Calculated properties

Crystal  Space group  System  measured  Method  Remark  Result
LiPd5As  P4/mmm  -  -  SCAN  -  atomic volume 15.1 Å³/atom
CGe6Si  P3m1  -  -  DFT-PBEsol  -  atomic volume 19.6 Å³/atom
RhNiMg4  P2/m  -  -  SevenNet-l3i5 (machine-learned potential)  doubtful: it relaxed to a cell whose proportions differ from the given one's by over 8%  maximum zone-centre vibrational frequency of the computational cell 294.1 cm-1; E_mix (ref. Mg2Rh and Mg2Ni, both I4/mmm) -1.564 meV atom⁻¹
GaSnAgF6  P3  +3% biaxial (0001) strain at constant perpendicular cell length  -  GLLB-SC  -  computed energy gap 5.29 eV
PdPt3Y2Si2  P3m1  at the lattice parameters of Y2Pt3PdGa2  -  rev-vdW-DF2  -  electronic density of states near the Fermi level (within about 0.2 eV) 0.456 states/eV per atom
Ba4Li3AgP4  Imm2  -  -  DFT-HSE06  -  ρ_calc 4.337 g/cc; average nearest-neighbor distance ⟨dNN⟩ 2.853 Å; unit-cell edge length a 4.500 Å; lattice constant b 17.51 Å; cell parameter along the c axis 7.790 Å; mean Ag–neighbor distance (3 nearest neighbors) 2.622 Å
Zn3Pt2Rh  P4/mmm  -  -  MACE-MPA-0 (machine-learned potential)  -  single-crystal elastic constant C11 165.3 GPa; single-crystal elastic constant C12 173.2 GPa; single-crystal elastic constant C13 154.5 GPa; single-crystal elastic constant C33 214.8 GPa; single-crystal elastic constant C44 85.63 GPa
RuZr2Si2  Immm  -  -  DFT-HSE06  -  atomic volume 16.5 Å³/atom
RuAl2  Fddd  +1% biaxial strain in the (100) plane, other dimensions held  -  DFT-PBEsol  -  energy relative to the unstrained structure 3.740 meV atom⁻¹; average in-plane stress (tensile positive) 4.263 GPa
CuSc2Si2  P4/mbm  -  -  DFT-PBEsol  -  incompressibility 113 GPa
HfPdGe  Pnma  -  -  DFT-HSE06  -  computed energy gap 0.00 eV
L21 FeCo2Si  -  +1.5% biaxial strain parallel to (001)  unstrained FeCo2Si (L2_1 full Heusler, Fm-3m): ordered moment 2.6 μB (for Fe, 300 K, XMCD at L2)  DFT-r2SCAN  -  electronic density of states near the Fermi level (within about 0.2 eV) 0.171 states/eV per atom; average electron speed at the Fermi level 9.217 10⁵ m/s; spin polarization ratio near the Fermi energy 68.49 %; highest spin magnetic moment among all atomic sites 3.140 μ_B; energy relative to the unstrained structure 5.155 meV atom⁻¹; average in-plane stress (tensile positive) 5.044 GPa
GaCa2AgSe4  I-42m  -  -  DFT-r2SCAN  without LO-TO splitting  highest phonon wavenumber at q = 0 (without LO–TO splitting) 229 cm-1
chalcopyrite CuBSe2  -  -  -  DFT-HSE06  -  atomic volume 17.0 Å³/atom
AuNiCaSi2  I-4m2  -  -  DFT-HSE06  -  computed energy gap 0.00 eV
Pb2TiF8  C2/m  -  -  vdW-DF-cx  doubtful: it includes the strain energy of another functional's geometry  enthalpy of formation -2.92 eV per atom
PbHgCa2  Fm-3m  -  -  DFT-HSE06  doubtful: the gap is so narrow that the bands may be crossed or inverted  computed smallest direct gap 0.025 eV
ordered In0.75Ga0.25As  P-4m2  at the lattice parameters of In3GaSb4  -  DFT (LDA)  without LO-TO splitting  highest phonon wavenumber at q = 0 (without LO–TO splitting) 194 cm-1
In3MgBa2  Cm  -  -  SevenNet-l3i5 (machine-learned potential)  -  incompressibility 29 GPa
Sn3Mg  I4/mmm  -  -  DFT-r2SCAN  doubtful  electronic density of states near the Fermi level (within about 0.2 eV) 0.501 states/eV per atom; average electron speed at the Fermi level 10.40 10⁵ m/s
Mg2SnGeAsP3  P1  -  -  mBJ  doubtful  electron band mass 0.23 m0
Rb2TeO2F4  C2/m  -  -  DFT-PBEsol  doubtful  orientationally averaged effective hole mass (harmonic average) 4.362 m0
ZnCa4  I4/m  -  -  DFT-r2SCAN  -  ρ_calc 2.124 g/cc; average nearest-neighbor distance ⟨dNN⟩ 3.190 Å; unit-cell edge length a 9.635 Å; cell parameter along the c axis 3.801 Å; mean bond length between the Ca site and its 2 nearest neighbours 3.190 Å
AlPS3  C2/m  -  -  r2SCAN+D3(BJ)  -  enthalpy of formation -0.68 eV per atom